MgSn3O4 (Amm2, no. 38) by PBE+D3(BJ) → hole effective mass (harmonic mean over directions) 0.851 m_e
tetragonal molybdenum disilicide, Ta_Mo defect, with 11.1% tantalum by LDA → density of states within about 0.4 eV of the Fermi energy 0.179 states/eV per atom
rock-salt lead telluride, H_i^{0} defect, 32-atom supercell by PBEsol → largest host-atom relaxation distance 0.272 angstrom
(110) cubic potassium hexafluorosilicate surface, 11.5 Å thick film by PBE0@PBE → computed bandgap 9.76 eV [measured: bulk K2SiF6 (Fm-3m): optical gap 9.6 eV (powder, 7.3 K, exciton peak in synchrotron VUV luminescence excitation spectrum)]